TaNbO4 (I41) by r²SCAN -> volume per atom 11.7 A^3/atom
Os5Ta2SiB2 (P4/mbm, No. 127) by r²SCAN -> volume per atom 12.8 A^3/atom
Bi6WO12 (R-3) by HSE -> volume per atom 15.7 A^3/atom
K3Mn2F7 (I4/mmm) by HSE -> volume per atom 15.9 A^3/atom
La5IrS4 (I4/mmm) by r²SCAN -> volume per atom 25.9 A^3/atom
Ag2BeGeS4 (I-4) by r²SCAN -> volume per atom 19.8 A^3/atom
Ru3ThSi2 (P6/mmm, No. 191) by r²SCAN -> volume per atom 16.4 A^3/atom
Sn2CuBa (Cmcm, No. 63) by r²SCAN -> volume per atom 27.4 A^3/atom
OsLaSi3 (I4mm, No. 107) by r²SCAN -> volume per atom 18.4 A^3/atom
ZnBi2Cs2S5 (Pnma, No. 62) by r²SCAN+rVV10 -> volume per atom 29.4 A^3/atom
Cd2Ge3O8 (C2/m) by r²SCAN -> volume per atom 11.4 A^3/atom
Ra2MgB2O6 (R-3m, No. 166) by r²SCAN -> volume per atom 13.2 A^3/atom
V2ScO6 (Cm, No. 8) by r²SCANh -> volume per atom 13.3 A^3/atom
theta-Al2O3 (C2/m) by r²SCAN -> volume per atom 9.4 A^3/atom [experiment: volume 9.37 Å³/atom (diffraction)]
VCa3N3 (Cmcm, No. 63) by r²SCAN -> volume per atom 15.8 A^3/atom [experiment: volume 16.04 Å³/atom (diffraction)]
GeVO4 (Cmmm, No. 65) by r²SCAN+U -> volume per atom 9.6 A^3/atom